{"compound": "Ba₃Ge₇S₁₇", "space_group": "P1", "system": "compare: mixture", "method": "PBEsol against the same mixture", "energy in PBEsol above the mixture of its competing phases [meV per atom]": 34}
{"compound": "CsBiF6", "space_group": "Cmcm", "method": "GGA-PBE", "density [g/cm³]": 2.57, "energy above competing phases [meV/atom]": 16, "cohesive energy [eV/atom]": 3.49}
{"compound": "MgPt(CN)2", "space_group": "I4/mmm", "method": "r²SCAN", "density [g/cm³]": 4.71, "energy above competing phases [meV/atom]": 421, "cohesive energy [eV/atom]": 5.45}
{"compound": "manganese fluoride (MnF₄)", "space_group": "P4̄2₁m", "method": "r2SCAN+U", "net moment [μB/atom]": 0.00}
{"compound": "La3Ti2O7", "space_group": "I4/mmm", "system": "double counting: following, kelvin: 600", "method": "PBEsol+DMFT at 600 K, paramagnetic", "paramagnet's gap by DMFT [eV]": 0.0, "mass enhancement by DMFT": 1.4, "electronic heat capacity coefficient γ by DMFT, per formula unit [mJ/(mol K²)]": 18.1, "paramagnet's largest lasting local moment along one axis by DMFT [μB]": 0.3, "largest instantaneous local moment along one axis by DMFT [μB]": 1.35}
{"compound": "zirconium titanium nitride (ZrTi₂N)", "space_group": "Cmmm", "method": "r²SCAN", "density [g/cm³]": 5.51, "energy above competing phases [meV/atom]": -14, "cohesive energy [eV/atom]": 6.07, "states at Fermi level [per eV per atom]": 0.37}
{"compound": "iron oxide (Fe₃O₄)", "space_group": "Cm", "experiment": "Fe3O4 (Fd-3m): density 5.2 g/cm³ (293 K)", "method": "r2SCAN+U", "density [g/cm³]": 5.08}
{"compound": "CsRb₂ScTa₂O₈", "space_group": "P3̄m1", "method": "HSE06", "computed band gap [eV]": 5.94}
{"compound": "Na4MgFe2As4", "space_group": "I-42m", "method": "r2SCAN+rVV10", "density [g/cm³]": 3.77, "cohesive energy [eV/atom]": 3.00}
{"compound": "TlYS2", "space_group": "R-3m", "method": "HSEsol", "computed band gap [eV]": 1.92}
{"compound": "LuSF", "space_group": "P4/nmm", "method": "r2SCAN+rVV10", "net moment [μB/atom]": 0.00}
{"compound": "CsPb6", "space_group": "Fm-3", "method": "GGA-PBE", "energy of formation [eV/atom]": -0.03}
{"compound": "zirconium ruthenium antimonide (Zr₅RuSb₃)", "space_group": "P6₃/mcm", "method": "r2SCAN+rVV10", "density [g/cm³]": 8.07, "energy above competing phases [meV/atom]": 84, "cohesive energy [eV/atom]": 5.74, "states at Fermi level [per eV per atom]": 0.94}
{"compound": "calcium beryllium antimonide (CaBe₂Sb₂)", "space_group": "P3̄m1", "method": "r²SCAN", "net moment [μB/atom]": 0.00}
{"compound": "intermetallic LiCo₃Rh₄", "space_group": "P4/mmm", "method": "r²SCAN", "energy of formation [eV/atom]": -0.06}
{"compound": "ytterbium zirconium oxide (YbZrO₃)", "space_group": "R3̄", "method": "r²SCAN", "volume [Å³/atom]": 13.6}
{"compound": "yttrium copper oxide (YCu₇O₁₂)", "space_group": "Im3̄", "method": "r²SCAN", "volume [Å³/atom]": 9.4}
{"compound": "VICl2", "space_group": "P-1", "method": "r2SCAN+U", "computed least direct gap [eV]": 1.31}
{"compound": "NaBaAgS2", "space_group": "I-4m2", "method": "HSE06", "computed least direct gap [eV]": 2.39, "density [g/cm³]": 4.69, "energy above competing phases [meV/atom]": 114}
{"compound": "Li5Mn3Sb4", "space_group": "P-43m", "method": "r²SCAN", "computed band gap [eV]": 0.00}
{"compound": "Cu₂B₂S₃", "space_group": "C2/m", "method": "GGA-PBE", "net moment [μB/atom]": 0.00}
{"compound": "sodium gadolinium copper sulfide (NaGd₂CuS₄)", "space_group": "Cmcm", "method": "GGA-PBE", "net moment [μB/atom]": 0.00}
{"compound": "LiMgVO4", "space_group": "Cmcm", "experiment": "volume 10.80 Å³/atom (293 K, diffraction)", "method": "r²SCAN", "volume [Å³/atom]": 10.7}
{"compound": "Tl₅Nb₂S₄Br₉", "space_group": "Immm", "method": "r²SCAN", "energy of formation [eV/atom]": -0.99}
{"compound": "lithium uranium fluoride (Li₂UF₈)", "space_group": "I4/m", "method": "r2SCAN+rVV10", "volume [Å³/atom]": 12.5}
{"compound": "MoRhP", "space_group": "P-62m", "method": "GGA-PBE", "net moment [μB/atom]": 0.00}
{"compound": "chromium manganese arsenide (CrMnAs₂)", "space_group": "P3̄m1", "method": "r²SCAN", "density [g/cm³]": 6.13, "cohesive energy [eV/atom]": 3.54, "states at Fermi level [per eV per atom]": 0.36}
{"compound": "intermetallic SrZnSn", "space_group": "P6₃/mmc", "method": "GGA-PBE", "net moment [μB/atom]": 0.00}
{"compound": "S₂O₄Cl₂", "space_group": "P1", "method": "rev-vdW-DF2", "net moment [μB/atom]": 0.00}
{"compound": "KLiSi2O5", "space_group": "P21", "system": "gap: HSE06, wavelength: 589, thickness: 500", "experiment": "KLiSi2O5 (phase not stated): refractive index 1.536 (at 589 nm, least principal value)", "method": "r2SCAN with independent particles and HSE06's gap, at long wavelengths", "long-wave refractive index by independent particles": 1.53, "long-wave birefringence by independent particles": 0.015}
{"compound": "MgAu2Zn", "space_group": "Fm-3m", "method": "GGA-PBE", "shear modulus [GPa]": 23, "Young's modulus [GPa]": 64}
{"compound": "intermetallic RhSn", "space_group": "P6₃/mmc", "method": "r²SCAN", "shear modulus [GPa]": 47, "Young's modulus [GPa]": 127}